{"formula": "Li5TaO5", "sg": "C2/m", "xc": "PET-OMAD-S+D3(BJ) (machine-learned potential)", "volume [Å³/atom]": 9.3}
{"formula": "tetragonal IrNiGe4", "sg": "P4/mmm, tetragonal", "xc": "PET-OMat-S (machine-learned potential)", "volume [Å³/atom]": 16.7}
{"formula": "TaV3In2C2", "sg": "P3m1", "xc": "PET-MAD-S 1.6 (machine-learned potential)", "volume [Å³/atom]": 13.9}
{"formula": "SiC", "sg": "P3m1", "case": "+1.5% biaxial strain in the (11-20) plane", "xc": "r2SCAN meta-GGA", "volume [Å³/atom]": 10.6, "expt.": "unstrained SiC (27-layer polytype, R3m): volume = 10.34 Å³/atom (diffraction)"}
{"formula": "orthorhombic RuIr2Zn6Pd3", "sg": "Cmmm, orthorhombic", "xc": "HSE06 hybrid DFT", "volume [Å³/atom]": 13.8}
{"formula": "orthorhombic Rb2AuAs", "sg": "Cmcm, orthorhombic", "xc": "r2SCAN+rVV10", "volume [Å³/atom]": 31.8}
{"formula": "tetragonal Cs2MgCdAs2", "sg": "P-4m2, tetragonal", "xc": "r2SCAN meta-GGA", "volume [Å³/atom]": 31.5}
{"formula": "monoclinic Mg2Sn2P3Sb", "sg": "C2, monoclinic", "xc": "SG4", "volume [Å³/atom]": 26.6}
{"formula": "tetragonal AgAu5TaNbS8", "sg": "P-4m2, tetragonal", "xc": "r2SCAN-L", "volume [Å³/atom]": 26.9}
{"formula": "tetragonal MnCuN", "sg": "P4/nmm, tetragonal", "case": "under 12 GPa", "xc": "DFT (PBEsol)", "volume [Å³/atom]": 9.2}
{"formula": "BaIrBr6", "sg": "R-3m", "xc": "DFT-LDA", "volume [Å³/atom]": 27.4}
{"formula": "tetragonal Hf2GaSb3", "sg": "P-4m2, tetragonal", "case": "under 4.5 GPa", "xc": "r2SCAN meta-GGA", "volume [Å³/atom]": 21.2}
{"formula": "alpha-anhydrous magnesium chloride", "xc": "r2SCAN+D3(BJ)", "volume [Å³/atom]": 21.8, "expt.": "volume = 21.88 Å³/atom (diffraction)"}
{"formula": "hexagonal TiNiGa", "sg": "P-62m, hexagonal", "case": "biaxially strained by +0.5% in the (10-10) plane", "xc": "DFT (PBEsol)", "volume [Å³/atom]": 13.5, "expt.": "unstrained TiNiGa (P-62m): volume = 14.08 Å³/atom (diffraction)"}
{"formula": "AuPS2", "sg": "Cm", "xc": "vdW-DF3-opt1", "volume [Å³/atom]": 21.3}
{"formula": "rhombohedral Sc2AsS", "sg": "R-3m, rhombohedral", "xc": "LAK", "volume [Å³/atom]": 19.7}
{"formula": "chalcopyrite zinc silicon diphosphide", "sg": "I-42d, tetragonal", "xc": "HSE12s", "volume [Å³/atom]": 19.1}
{"formula": "orthorhombic Ti3MoSi2", "sg": "Fmm2, orthorhombic", "case": "uniaxial [010] strain of +1%", "xc": "MACE-MPA-0 (machine-learned potential)", "volume [Å³/atom]": 15.1}
{"formula": "cubic Cd3ZnS4", "sg": "P-43m, cubic", "case": "under 6 GPa", "xc": "r2SCAN meta-GGA", "volume [Å³/atom]": 22.1}
{"formula": "ZrCuGaSn", "sg": "P-1", "xc": "MACE-MPA-0 (machine-learned potential)", "volume [Å³/atom]": 18.0}
{"formula": "AgPd", "sg": "P4/nmm", "case": "2 + 2 superlattice", "xc": "r2SCAN meta-GGA", "volume [Å³/atom]": 16.0}
{"formula": "tetragonal BaAgAl6", "sg": "P4/mmm, tetragonal", "xc": "r2SCAN-L", "volume [Å³/atom]": 21.4}
{"formula": "orthorhombic Sn2Sb3As3", "sg": "Fmm2, orthorhombic", "xc": "r2SCAN meta-GGA", "volume [Å³/atom]": 26.9}
{"formula": "tetragonal LiLa2AuO2Se2", "sg": "P-4m2, tetragonal", "case": "biaxially strained by +1.6% in the (001) plane", "xc": "r2SCAN meta-GGA", "volume [Å³/atom]": 19.6}
{"formula": "Mg3BN3", "sg": "P4/mmm", "case": "+1% uniaxial strain along [001]", "xc": "r2SCANh", "volume [Å³/atom]": 10.6, "expt.": "unstrained Mg3BN3 (P63/mmc): volume = 12.46 Å³/atom (diffraction)"}
{"formula": "orthorhombic Th2SiGeSe2", "sg": "Immm, orthorhombic", "xc": "DFT (PBEsol)", "volume [Å³/atom]": 23.1}
{"formula": "rhombohedral Ge5SSe3Te", "sg": "R3m, rhombohedral", "xc": "DFT-LDA", "volume [Å³/atom]": 21.8}
{"formula": "Ba3Ti2O7", "sg": "Fmm2", "case": "at 2.5 GPa", "xc": "r2SCAN meta-GGA", "volume [Å³/atom]": 14.1}
{"formula": "hexagonal Li2AgAs", "sg": "P63/mmc, hexagonal", "xc": "DFT (PBEsol)", "volume [Å³/atom]": 16.6}
{"formula": "cubic PdV", "sg": "Pm-3m, cubic", "xc": "DFT (PBEsol)", "volume [Å³/atom]": 14.5}
{"formula": "triclinic CuAgCdSnS2Se2", "sg": "P1, triclinic", "xc": "r2SCAN-L", "volume [Å³/atom]": 24.7}
{"formula": "tetragonal SrLa2ZnO5", "sg": "I4/mcm, tetragonal", "xc": "r2SCAN+D3(BJ)-ATM", "volume [Å³/atom]": 14.7}